monoclinic InGa<sub>2</sub>Al<sub>2</sub>As<sub>5</sub>(010) surface (Cm, No. 8), 6.2 Å slab
functional: PBE+D3(BJ)
VBM depth below vacuum: 5.15 eV

trigonal SnGe<sub>2</sub>S<sub>3</sub> (P3m1, No. 156), neutral Ge-site vacancy (site 1 of 2), 24-site supercell, all Δμ = 0 relative to the elemental phases
functional: PET-OMAD-S (machine-learned potential)
defect formation energy: 0.31 eV

CdZnSe2 (R3m), (11-20) surface, 4.1 Å film
functional: PBEsol
average nearest-neighbor distance: 2.419 Å
separation of the film's two opposite outermost atomic planes: 2.694 Å
shortest interatomic distance: 2.363 Å

Zr (Fm-3m)
functional: PET-MAD-S 1.6 (machine-learned potential)
cell volume per atom: 23.6 A^3/atom
experimental value: Zr (Im-3m): volume 23.72 Å³/atom (diffraction)

WAl5 (P6322), neutral Al-on-W antisite, 36-atom cell
functional: PBE
avg. 1NN radial relaxation around the defect (+ outward, − inward): 0.035 Å
max. displacement of host atoms: 0.070 Å

antifluorite magnesium germanide(111) surface (Fm-3m, No. 225), 11.1 Å slab
functional: PBE
surface formation energy: 0.56 J/m2

monoclinic Ta<sub>2</sub>TiVSe<sub>8</sub> (C2/m, No. 12)
functional: PET-OMat-S (machine-learned potential)
compression modulus: 59 GPa

MgCdZn2S4 (R3m), (11-20) surface, 7.8 Å film
functional: PBEsol
VBM depth below vacuum: 6.12 eV

rhombohedral Al<sub>2</sub>CS(11-20) surface (R3m, No. 160), 3.5 Å slab
functional: HSEsol
calculated minimum direct energy gap: 2.693 eV

Sb2SSeTe (R3m), sheet, 3 layers
functional: r2SCAN+D3(BJ)
remark: doubtful: so small a gap may close between the k-points
calculated energy band gap: 0.03 eV

tetragonal CaO (calcium oxide) (I4/mmm, No. 139), neutral interstitial Li atom, biaxially strained by +3% in the (001) plane, supercell of 32 atoms, oxygen-rich
functional: r²SCAN
defect formation energy: 2.72 eV

Fe4Co (I4/m), neutral Fe-on-Co antisite, 25-atom cell
functional: HSE06
total spin magnetic moment of the cell: 67.64 μ_B
maximum spin magnetic moment on a single atom: 3.116 μ_B

tetragonal Zn<sub>2</sub>CoGaN (P4/mmm, No. 123)
functional: PBE
DOS within ~0.4 eV of E<sub>F</sub>: 0.584 states/eV per atom
spin polarization ratio near the Fermi energy: -8.74 %
maximum spin magnetic moment on a single atom: 0.478 μ_B

orthorhombic InSb (indium antimonide) (Pmmn, No. 59), (010) facet, 12.2 Å slab
functional: PBE
DOS within ~0.2 eV of E<sub>F</sub>: 0.569 states/eV per atom

PtCdPb, slab model of the (110) surface, ≈9 Å thick, Cd → Li substitution at the outermost Cd sites
functional: PBEsol
remark: doubtful
DOS within ~0.2 eV of E<sub>F</sub>: 0.504 states/eV per atom

Mg2SnSiN4 (C2)
functional: HSE06@PBE
calculated largest energy gap near the Fermi level: 3.451 eV
calculated E<sub>LUMO</sub> − E<sub>HOMO</sub>: 3.451 eV

CdCl2-type cobalt chloride, two-dimensional crystal, thickness 1 layer
functional: LDA
maximum spin magnetic moment on a single atom: 2.466 μ_B

cubic CaHgBi (F-43m, No. 216), neutral Bi-site vacancy, 24-atom supercell
functional: PBE
DOS within ~0.4 eV of E<sub>F</sub>: 0.392 states/eV per atom

cubic MoCoSi (F-43m, No. 216)
functional: PBE
calculated energy band gap: 0.00 eV

WSSe (Cm), sheet, 2 layers
functional: HSE06@PBE
VBM depth below vacuum: 5.24 eV

trigonal GaAlAs<sub>2</sub>(11-20) surface (P3m1, No. 156), 6.0 Å slab
functional: PBEsol
surface formation energy: 0.72 J/m2

Ti4Si3Ge (Fmmm), Zr substituting for Ti (site 2 of 2), 1 in 16
functional: PBE
remark: doubtful: it includes the strain energy of another functional's geometry
substitutional energy: 0.09 eV

monoclinic In<sub>5</sub>AlP<sub>6</sub> (Pm, No. 6), As replacing P (site 3 of 6), 1 in every 12 substituted
functional: PBE+D4
remark: doubtful: it includes the strain energy of another functional's geometry
substitutional energy: 0.13 eV

tetragonal GeSiO<sub>4</sub> (P-42<sub>1</sub>m, No. 113), neutral O-site vacancy (next to 1 Ge and 2 Si), 24-site supercell, all Δμ = 0 relative to the elemental phases
functional: MACE-MPA-0 (machine-learned potential)
defect formation energy: 5.26 eV